DFT (PBEsol) predicts that Mg₅HgSTe₃Se₂ (space group Cm) has a directionally averaged hole effective mass (harmonic mean) of 0.384 m_0 and an alloy formation enthalpy from the Cm parent compounds Mg₅HgSTe₅ and Mg₅HgSSe₅ of 12.63 meV atom⁻¹.

DFT-LDA predicts that orthorhombic GeS (space group Pnma) has a directionally averaged hole effective mass (harmonic mean) of 0.424 m_0. In the lab, it shows a hole mass of 2.44 m_e (orthorhombic layered, along c, 77 K, ARPES).

DFT (PBEsol) predicts that GaAl₅Sb₅As (space group Pm) has a directionally averaged hole effective mass (harmonic mean) of 0.139 m_0 and an alloy formation enthalpy from the Pm parent compounds GaAl₅Sb₆ and GaAl₅As₆ of 18.97 meV atom⁻¹.

r2SCAN meta-GGA gives high quartz (silica) (remark: doubtful) a directionally averaged hole effective mass (harmonic mean) of 2.768 m_0.